When alpha-Li₂IrO₃ in C2/m, #12 is calculated with PBE0, the isotropic shear modulus is 49.0 GPa, the tensile modulus (isotropic) is 127 GPa, the ν_iso is 0.291, the elastic stiffness coefficient c11 is 167 GPa, the elastic stiffness coefficient c12 is 70.8 GPa and the elastic stiffness coefficient c13 is 61.7 GPa.
In experiments on Te (P3121), the volume is 33.77 Å³/atom (diffraction). We ran optB88-vdW on t-Te and found that its volume per atom is 35 Å3/atom.
We ran r2SCAN on GaNb4S8 in F-43m and found that its atomization energy per atom is 5.19 eV/atom.
We ran vdW-DF2 on Gd₃Ga₅O₁₂ garnet and found that its formation enthalpy is -2.7 eV/atom.
Experiment gives MnSO4 (Cmcm) an ordered moment of 4.8 μB (for Mn, at 4.2 K, by neutron diffraction, on a polycrystal). When MnSO4 in Cmcm is calculated with LDA, the spin contribution to the Mn magnetic moment is 3.99 μ_B.
Measurements on SrIn2O4 (Pnma) find a = 9.809, b = 3.265, c = 11.449 Å (diffraction, on the paper's own axes). We ran LAK on SrIn₂O₄ in Pnma, #62 and found that its cell parameter a is 9.963 Å, its b is 3.307 Å and its lattice parameter c is 11.635 Å.
Experimentally, TbPO4 (I41/amd) has a highest zone-centre phonon of 1048 cm⁻¹ (295 K, micro-Raman). We ran vdW-DF2 on xenotime TbPO₄ (remark: without LO-TO splitting) and found that its maximum zone-center phonon frequency (no LO-TO splitting) is 959 cm⁻¹.
When cubic perovskite CsCaCl₃ in Pm3̄m, #221 is calculated with vdW-DF2, the volume per atom is 33 Å3/atom.
As measured, Li2CdGeS4 (Pmn21) has a volume of 21.10 Å³/atom (296 K, diffraction). When wurtz-stannite Li₂CdGeS₄ is calculated with r2SCAN, the volume per atom is 21 Å3/atom.
We ran r2SCANh on PdCrO2 in R-3m and found that its elastic stiffness coefficient c33 is 576 GPa, its elastic stiffness coefficient c44 is 49.6 GPa and its elastic stiffness coefficient c66 is 83.2 GPa.
We ran PBEsol, harmonic, on the crystal relaxed again in that on elpasolite Cs₂AgBiBr₆ and found that its highest Γ-point phonon frequency including LO-TO splitting is 176 cm⁻¹.
In the lab, Ni2SiO4 (Fd-3m) shows a shear modulus of 106 GPa (spinel, single crystal, 298 K), a C11 of 366 GPa (single crystal, 293 K, Brillouin spectroscopy) and a C12 of 155 GPa (single crystal, 293 K, Brillouin spectroscopy). In the lab, Ni2SiO4 (olivine, Pnma) shows a Poisson's ratio of 0.29 (single crystal, 298 K, Hill average of single-crystal constants, Brillouin scattering). We ran optB86b-vdW on γ-Ni₂SiO₄ and found that its isotropic shear modulus is 90.2 GPa, its tensile modulus (isotropic) is 237 GPa, its ν_iso is 0.314, its elastic stiffness coefficient c11 is 344 GPa, its elastic stiffness coefficient c12 is 146 GPa and its elastic stiffness coefficient c13 is 146 GPa.
We ran HSE06 on neighborite (NaMgF₃) and found that its elastic stiffness coefficient c33 is 126 GPa, its elastic stiffness coefficient c44 is 41.4 GPa and its elastic stiffness coefficient c66 is 45.8 GPa.
When Mo3Si (Pm-3n) is measured, the volume is 14.61 Å³/atom (diffraction). When A15 Mo₃Si in Pm3̄n, #223 is calculated with PBE, the volume per atom is 15 Å3/atom.
In the lab, ZrB12 (Fm-3m) shows a volume of 7.81 Å³/atom (140 K, diffraction). When ZrB₁₂ in Fm3̄m, #225 is calculated with r2SCAN+D3, the volume per atom is 8 Å3/atom.
We ran PBEsol on Tl₃AsSe₃ in R3m, #160 and found that its bulk elastic modulus is 24 GPa.